HSE06@PBE gives BrMg₂P (space group P-6m2, No. 187) (+3% shear strain between [1-100] and [11-20]) a calculated bandgap energy of 1.6 eV.
PBEsol gives CuCo4Ni3 (space group P-4m2) a calculated bandgap energy of 0.0 eV.
PBE predicts that Li3NbTe3S (space group R3m) has a calculated bandgap energy of 1.5 eV.
PBE gives CuNiTi (space group I4mm, No. 107) (-1% uniaxial strain along [110]) a calculated bandgap energy of 0.0 eV.
PBE+rVV10L predicts that O₅Ta₂ (space group Cmmm, No. 65) (+2.4% uniaxial strain along [010]) has a calculated bandgap energy of 2.3 eV. As measured, unstrained O5Ta2 (Amm2) has a band gap of 4.0 eV (powder, diffuse reflectance).
PBE predicts that C₂PbTi₄Zn (space group P-6m2, No. 187) has a calculated bandgap energy of 0.0 eV.
GW (G0W0@PBEsol) predicts that ClHLi₂ (space group R-3m, No. 166) has a calculated bandgap energy of 6.1 eV.
revPBE predicts that SrCaHf2O6 (space group Imm2) has a calculated bandgap energy of 4.4 eV.
PBEsol predicts that MnO₄V (space group Cmmm, No. 65) has a calculated bandgap energy of 0.0 eV.
vdW-DF gives SSn₆ (space group P-31c, No. 163) (+0.5% biaxial strain in the (0001) plane) a calculated bandgap energy of 0.0 eV.
LDA gives AgAlTe2 (space group I-42d) (+3% uniaxial strain along [100], other dimensions held) a calculated bandgap energy of 1.0 eV. Experiment gives unstrained AgAlTe2 (I-42d) a band gap of 2.3 eV.
HSEsol gives NbO₆Pb₂Sc (space group Amm2, No. 38) (-0.5% biaxial strain in the (001) plane) a calculated bandgap energy of 3.8 eV. In the lab, unstrained NbO6Pb2Sc (alloy, Pm-3m) shows a band gap of 3.2 eV (optical absorption edge).
PBE0 predicts that ordered SnSe₀.₅Te₀.₅ (space group Amm2, No. 38) (+1.5% biaxial strain in the (001) plane) has a calculated bandgap energy of 1.1 eV.
SCAN gives CoFe₂Mn (space group Pmmm, No. 47) (-2.25% uniaxial strain along [100]) a calculated bandgap energy of 0.0 eV.
revPBE gives a 2D slab of MoSe₂ (on the lattice of MoS2) a calculated bandgap energy of 1.4 eV.
HSE06@PBE predicts that BiNa₃O₄ (space group Cmmm, No. 65) (-2.4% biaxial strain in the (001) plane, other dimensions held) has a calculated bandgap energy of 2.4 eV. Experimentally, unstrained BiNa3O4 (monoclinic, P2/c) has a band gap of 2.61 eV (powder).
PBE0@PBE gives HLiO (space group P4/nmm, No. 129) (-0.8% uniaxial strain along [110]) a calculated bandgap energy of 6.9 eV.
PBEsol predicts that ordered MnSn₀.₅Si₀.₅ (space group P-6m2, No. 187) has a calculated bandgap energy of 0.0 eV.
LDA gives cubic CaO₃Sn a calculated bandgap energy of 1.2 eV. In experiments on CaO3Sn (Pnma), the band gap is 4.4 eV (powder, diffuse reflectance).
r2SCAN predicts that ordered AlP₀.₂₅As₀.₇₅ (space group Cm, No. 8) has a calculated bandgap energy of 1.8 eV.
r2SCAN gives ordered Ba₀.₅Sr₀.₅ZrO₃ (space group Imm2, No. 44) (at 4 GPa) a calculated bandgap energy of 4.1 eV.
HSEsol gives ordered Ga₀.₅Al₀.₅As (space group Cm, No. 8) a calculated bandgap energy of 1.9 eV.
HSEsol gives BaSrZrTiO6 (space group Pmm2) (+4.5% biaxial strain in the (001) plane) a calculated bandgap energy of 3.6 eV.
PBEsol0 gives Al5P2As2Sb (space group I-4m2) a calculated bandgap energy of 2.2 eV.
RPBE predicts that ZrMoC2 (space group R-3m) has a calculated bandgap energy of 0.0 eV.
HSE06@PBE predicts that ordered Mg₀.₅Cd₀.₅SnO₂ (space group Pm, No. 6) has a calculated bandgap energy of 1.3 eV.
HSE06 predicts that Sn2Bi2Se5 (space group Cm) (remark: doubtful: the gap is so narrow that the bands may be crossed or inverted) has a calculated bandgap energy of 0.1 eV.
HSE06@PBE gives GeO₁₂Si₄Sn (space group C2, No. 5) (-2.4% biaxial strain in the (001) plane, other dimensions held) a calculated bandgap energy of 5.6 eV.
HSE06@PBE gives Ge₂N₄Si (space group P2₁/m, No. 11) (+2.4% biaxial strain in the (001) plane) a calculated bandgap energy of 4.2 eV.
PBE0+D3(BJ)-ATM gives O₉Sr₃TiZr₂ (space group Cmmm, No. 65) a calculated bandgap energy of 4.9 eV.
PBE0@PBE gives CdNb₂S₇Zn (space group C2, No. 5) (+1.5% biaxial strain in the (001) plane) a calculated bandgap energy of 2.3 eV.
vdW-DF-C09 predicts that Cr₂FeS₂Se₂ (space group C2/m, No. 12) (+0.8% biaxial strain in the (001) plane) has a calculated bandgap energy of 0.0 eV.